We ran DFT (r2SCAN) on Ga3 In2 N3 Sb2 (R3m) and found that its cell volume per atom is 18.7 Å^3/atom.
We ran PBEsol+D3 on Br1 H1 Na2 O1 (P21/m) and found that its cell volume per atom is 16.0 Å^3/atom.
We ran PET-OMat-S (machine-learned potential) on alpha-Bi (+1.5% axial strain in the [1-100] direction) and found that its cell volume per atom is 36.9 Å^3/atom. Experiment gives unstrained Bi (R-3m) a volume of 35.38 Å³/atom (diffraction).
We ran DFT (PBEsol) on diamond cubic Si (Fd-3m) and found that its cell volume per atom is 20.1 Å^3/atom. Experimentally, it has a volume of 20.02 Å³/atom (diffraction).
When Ag1 La1 Mg1 P2 (Cm) is calculated with DFT (LDA), the cell volume per atom is 21.1 Å^3/atom.
When Al2 As4 Ga5 Sb3 (R3m) is calculated with DFT (PBEsol), the cell volume per atom is 25.3 Å^3/atom.
We ran LAK on ScTiCu4SiAl (P4/mmm) and found that its cell volume per atom is 14.0 Å^3/atom.
When Al1 Ga3 Ge1 Sb2 Te1 (Cm) is calculated with hybrid DFT (HSE06), the cell volume per atom is 28.0 Å^3/atom.
We ran DFT (r2SCAN) on Ag1 Cs1 F5 K1 (Pmmm) and found that its cell volume per atom is 20.1 Å^3/atom.
When Pd1 Si5 W4 (P4/mmm) is calculated with PET-MAD-S 1.6 (machine-learned potential), the cell volume per atom is 14.0 Å^3/atom.
We ran DFT (LDA) on Hf1 O8 Si2 Sn1 (I-4m2) and found that its cell volume per atom is 10.5 Å^3/atom.
When Pd2 Sb1 Si1 Sr1 (I4mm) is calculated with hybrid DFT (HSE06), the cell volume per atom is 20.9 Å^3/atom.
When Al1 In1 N4 Sc2 (R3m) is calculated with r²SCAN+rVV10, the cell volume per atom is 10.9 Å^3/atom.
When As2 Ga2 In1 P1 (I-4m2) is calculated with optB88-vdW, the cell volume per atom is 24.9 Å^3/atom.
We ran DFT (PBEsol) on Ag1 Cl6 Li1 Pb2 (R3) and found that its cell volume per atom is 25.6 Å^3/atom.
We ran DFT (PBEsol) on As4 B1 In4 Sb1 (R3m) and found that its cell volume per atom is 26.5 Å^3/atom.